Simulation summary

[LDA] SnSe (No. 42), at 1 GPa (remark: without LO-TO splitting): top zone-centre optical mode = 158 1/cm
[r2SCAN] Ca2WS5 (C2) (remark: without LO-TO splitting): top zone-centre optical mode = 476 1/cm
[PET-OMat-S (machine-learned potential)] SrPb2Bi (No. 123) (remark: without LO-TO splitting): top zone-centre optical mode = 112 1/cm
[LDA] ZrPb (No. 63) (remark: without LO-TO splitting): top zone-centre optical mode = 191 1/cm
[HSE06] Heusler Co2MnSb (No. 225), at 6 GPa (remark: without LO-TO splitting): top zone-centre optical mode = 254 1/cm
[PBEsol] ordered Ga0.5In0.5P0.5Sb0.5 (No. 24) (remark: without LO-TO splitting): top zone-centre optical mode = 317 1/cm
[r2SCAN] Sc2ZnGeO6 (No. 146) (remark: without LO-TO splitting): top zone-centre optical mode = 671 1/cm
[r2SCAN] YIn2ScO6 (No. 1) (remark: without LO-TO splitting): top zone-centre optical mode = 658 1/cm
[MACE-MPA-0 (machine-learned potential)] RbICl2 (No. 194) (remark: without LO-TO splitting): top zone-centre optical mode = 308 1/cm
[PBEsol] Mg2SnSe4 (I-42m), on the lattice of Mg2GeSe4 (remark: without LO-TO splitting): top zone-centre optical mode = 287 1/cm
[HSE12] L12 Ni3In, +2.4% uniaxial strain along [001] (remark: without LO-TO splitting): top zone-centre optical mode = 257 1/cm
[CHGNet 0.3.0 (machine-learned potential)] SnGeSi6 (Pm), +2.25% shear strain between [100] and [001] (remark: without LO-TO splitting): top zone-centre optical mode = 376 1/cm
[PBEsol] GeSi3 (I-42d), +3% uniaxial strain along [100], other dimensions held (remark: without LO-TO splitting): top zone-centre optical mode = 475 1/cm; vs experimental value: Si0.75Ge0.25 (diamond-type random alloy, Fd-3m): highest zone-centre phonon = 502 cm⁻¹ (film, 300 K, Raman scattering)
[PBEsol] ordered TaGe0.25Si1.75 (No. 99) (remark: without LO-TO splitting): top zone-centre optical mode = 358 1/cm
[PET-OMat-S (machine-learned potential)] Ir2Si (No. 225) (remark: without LO-TO splitting): top zone-centre optical mode = 352 1/cm
[PET-MAD-S 1.6 (machine-learned potential)] FrK3I4 (No. 65) (remark: without LO-TO splitting): top zone-centre optical mode = 117 1/cm